Calculated properties

r2SCAN meta-GGA predicts that MnPt5P (space group P4/mmm) has a volume of 15.1 Å³ per atom.
HSE06 hybrid DFT gives Cs12Ag6F19 (space group P1) a volume of 24.3 Å³ per atom.
r2SCAN meta-GGA predicts that Pa8Ni6Sn (space group R-3) has a volume of 19.6 Å³ per atom.
r2SCAN meta-GGA predicts that RbAu4 (space group Cmcm) has a volume of 31.9 Å³ per atom.
r2SCAN+U predicts that VWO4 (space group Cmmm) has a volume of 10.9 Å³ per atom.
r2SCAN meta-GGA predicts that Ga2SnAs2Se (space group R3m) has a volume of 24.6 Å³ per atom.
r2SCAN meta-GGA gives Li2EuSiO4 (space group P3121) a volume of 11.2 Å³ per atom.
r2SCAN+rVV10 gives LiAlTe3 (space group Cc) a volume of 32.5 Å³ per atom.
r2SCAN meta-GGA gives CuHCl2F (space group Pnma) a volume of 18.1 Å³ per atom.
DFT (PBE) predicts that CdZnSi2As4 (space group I-42m) has a volume of 23.5 Å³ per atom.
r2SCAN+rVV10 gives GdTe3 (space group Cmcm) a volume of 30.3 Å³ per atom.
r2SCAN+rVV10 predicts that ordered CaBr0.5Cl1.5 (space group Pn-3m) has a volume of 25.9 Å³ per atom.
DFT (PBEsol) gives NaCaC2N (space group Cm) a volume of 13.4 Å³ per atom.
PBE+U gives clinopyroxene CaCoSi2O6 a volume of 11.6 Å³ per atom. As measured, CaCoSi2O6 (C2/c) has a volume of 11.09 Å³/atom (diffraction).
r2SCAN meta-GGA gives Y3ZrRh4 (space group P4/mmm) a volume of 19.4 Å³ per atom.
r2SCAN+U predicts that Tl3CrF6 (space group Fm-3m) has a volume of 18.2 Å³ per atom.